DFT results

CaC2-type gadolinium dicarbide | HSE06+D3 (remark: in its own antiferromagnetic order) | magnetization M 0.00 μ_B/atom
MgCr2O4 in Cmcm | DFT-LDA | cell parameter a 2.733 angstrom | lattice constant b 9.409 angstrom | length of lattice vector c 9.560 angstrom [experiment: a = 2.851, b = 9.489, c = 9.679 Å (powder, X-ray diffraction, on the paper's own axes)]
Mn$_{2}$BiO$_{5}$ in Pbam | RPBE | G (polycrystalline average) 61.3 GPa | E$_{iso}$ 155 GPa | isotropic transverse contraction ratio 0.264 | elastic modulus C$_{11}$ 122 GPa | elastic modulus C$_{12}$ 83.3 GPa | elastic modulus C$_{13}$ 54.1 GPa
CrB-type PdZr | r²SCAN+D3 | V/N 18.7 Å³/atom
Na$_{2}$Zn$_{3}$Se$_{4}$O$_{12}$ in C2/c | HSE06 hybrid DFT | ΔH$_{f}$ -1.23 eV per atom
LiGaO$_{2}$ (lithium metagallate) in Pna2$_{1}$, on the r2SCAN structure | GLLB-SC | calculated smallest valence-to-conduction band separation at the same k-point 6.13 eV [experiment: band gap 5.6 eV (orthorhombic)]
antifluorite dimagnesium germanide in Fm-3m | HSE06+D3 | cell parameter a 6.267 angstrom [experiment: a = 6.378 Å (300 K)]
orthorhombic LaGaO3 in Pnma | r2SCAN meta-GGA | electronic part of the relative permittivity (ε$_{el}$) 4.63